Crystal	Symmetry	Case	Theory	V/N [Å^3/atom]	expt.
TaP	P-6m2	-	PBEsol	15.5	-
ordered Ga0.5Al0.5N	#156	P3m1-type order, 38% pairs of dissimilar atoms	PBE	11.2	-
In3Cd2RhCe	#115	ε_biax = +2% in the (100) plane	PBEsol	23.0	-
ordered SnS0.5Se0.5	#31	-	LDA	24.4	-
B2NP	#160	ε_biax = +1% in the (0001) plane	PET-MAD-S 1.6 (machine-learned potential)	9.0	-
BiRbK2Cl6	#225	pressure: 1.5 GPa	optB88-vdW	35.2	-
ordered Cd0.5Zn0.5Te	#160	-	PBEsol	30.7	-
SnTiBa2O6	#123	ε_biax = -1% in the (110) plane	MACE-MPA-0 (machine-learned potential)	13.7	-
β-disilver telluride	#14	-	PBEsol	22.1	volume = 22.61 Å³/atom (diffraction)
NiPtSi2	#26	under uniaxial strain of -2.4% in the [010] direction	PET-OMAD-S (machine-learned potential)	13.2	-
KCuO	F-43m	-	PW91	16.9	KCuO (I-4m2): volume = 19.82 Å³/atom (diffraction)
NaBO2	P21/c	-	SevenNet-l3i5 (machine-learned potential)	13.6	NaBO2 (R-3c): volume = 11.08 Å³/atom (diffraction)
Al2V3B	#213	-	PBE	12.9	-
Mg2H2GeO5	Imm2	-	PBEsol	12.3	-
ZrGeSiO6	#3	-	PBE	18.7	-
willemite-II trisilicon tetranitride	-	pressure: 20 GPa	PBEsol+D3(BJ)	8.9	Si3N4 (P63/m) at ambient pressure: volume = 10.39 Å³/atom (150 K, diffraction)